When Si5C3 in Cm (shear strain of +2.25% between the [001] and [010] directions) is calculated with DFT-r2SCAN, the mean distance to the closest neighbouring atom is 1.944 angstrom, the shortest Si–X distance (X in the first shell) is 1.871 angstrom and the longest Si bond length in the first coordination shell is 2.252 angstrom.
When zirconium diselenide in P21/c is calculated with DFT-PBEsol, the V/N is 23 Å^3/atom.
When zinc-blende MgSe in F-43m is calculated with DFT-PBE, the incompressibility is 45 GPa. Experiment gives MgSe (Fm-3m) a bulk modulus of 62.8 GPa (powder, energy-dispersive X-ray diffraction under pressure).
We ran DFT-r2SCAN on Pb2HfTiO6 in Pmm2 and found that its formation energy from the elements is -2.6 eV/atom.
We ran optB86b-vdW on stannic oxide in Fddd and found that its calculated bandgap is 1.9 eV. Measurements on SnO2 (phase not stated) find a band gap of 3.5 eV (approximate value, undoped n-type).
When SnSi2 in P6/mmm is calculated with DFT-PBEsol, the density is 4.956 g cm⁻³, the mean distance to the closest neighbouring atom is 2.638 angstrom, the a-axis lattice constant is 4.174 angstrom, the lattice constant c is 3.883 angstrom and the minimum distance from Sn to any other atom is 3.095 angstrom.
We ran PBE+U on GdMoO4F in P21/c and found that its V/N is 15 Å^3/atom.
We ran HSEsol on Lu2GaAlO6 in R3 (on the lattice of In2GaAlO6) and found that its calculated direct gap Eg,dir is 5.941 eV.
We ran DFT-PBEsol on Y2MnFeO6 in P-6m2 (at 4 gigapascals) (remark: not the ground state) and found that its calculated bandgap is 0.0 eV.
We ran DFT-PBEsol on NaBiS2 in R-3m (+1% uniaxial strain along [11-20]) and found that its lattice constant c is 20.11 angstrom, its density is 5.215 g cm⁻³, its mean distance to the closest neighbouring atom is 2.841 angstrom, its shortest S–X distance (X in the first shell) is 2.820 angstrom, its longest S bond length in the first coordination shell is 2.916 angstrom and its mean transverse strain ε_trans is -0.287 %.
We ran DFT-r2SCAN on Ni in Fm-3m (spins alternating (001) planes) and found that its maximum local spin moment is 0.263 Bohr magnetons. When Ni (Fm-3m) is measured, the ordered moment is 0.6 μB (for Ni, reduced to saturation at 0 K).
We ran DFT-r2SCAN on C14 Laves phase TiFe2 in P63/mmc ([0001] axis strained uniaxially by +1.2%) (remark: doubtful) and found that its density of states N(E) averaged over approximately EF ± 0.4 eV is 0.646 states/eV per atom, its degree of spin polarisation around EF is -13.81 % and its maximum local spin moment is 2.421 Bohr magnetons. In the lab, TiFe2 (P63/mmc) shows an ordered moment of 1.4 μB (for Fe, the largest, on the 6h site, at 4 K).